{"compound": "kesterite Cu2ZnSnS4", "method": "HSEsol", "formation energy per atom [eV atom⁻¹]": -0.6, "experiment": "formation enthalpy -468 kJ/mol (at 298 K, by reaction calorimetry from simple sulphides)"}
{"compound": "ZnSe", "method": "r2SCAN", "formation energy per atom [eV atom⁻¹]": -0.9, "experiment": "formation enthalpy -163.2 kJ/mol, or -0.8457 eV/atom (298 K)"}
{"compound": "CuNi3O4", "space_group": "Cmmm", "method": "r2SCAN+U+rVV10", "formation energy per atom [eV atom⁻¹]": -1.1}
{"compound": "Zr8N5", "space_group": "R-3m", "method": "r2SCAN", "formation energy per atom [eV atom⁻¹]": -1.5}
{"compound": "Cu2ZnO4", "space_group": "I41/amd", "method": "HSE06", "formation energy per atom [eV atom⁻¹]": -0.7}
{"compound": "Ca3V2O8", "space_group": "C2/m", "method": "r2SCAN+U", "formation energy per atom [eV atom⁻¹]": -3.0, "experiment": "Ca3V2O8 (R3c): formation enthalpy -3782.5 kJ/mol (298 K)"}
{"compound": "Co2PdSe4", "space_group": "Fd-3m", "method": "r2SCAN", "formation energy per atom [eV atom⁻¹]": -0.3}
{"compound": "HfNiAl", "space_group": "P-62m", "method": "r2SCAN+rVV10", "formation energy per atom [eV atom⁻¹]": -0.7}
{"compound": "Hg16Cd15AuO16Se16", "space_group": "P1", "method": "r2SCAN", "formation energy per atom [eV atom⁻¹]": -0.6}
{"compound": "Co5Al4Ge", "space_group": "P4/mmm", "method": "r2SCAN", "formation energy per atom [eV atom⁻¹]": -0.4}
{"compound": "Cr12Rh17", "space_group": "I-43m", "method": "r2SCAN", "formation energy per atom [eV atom⁻¹]": 0.0}
{"compound": "TmPtIn", "space_group": "P-62m", "method": "r2SCAN", "formation energy per atom [eV atom⁻¹]": -1.1}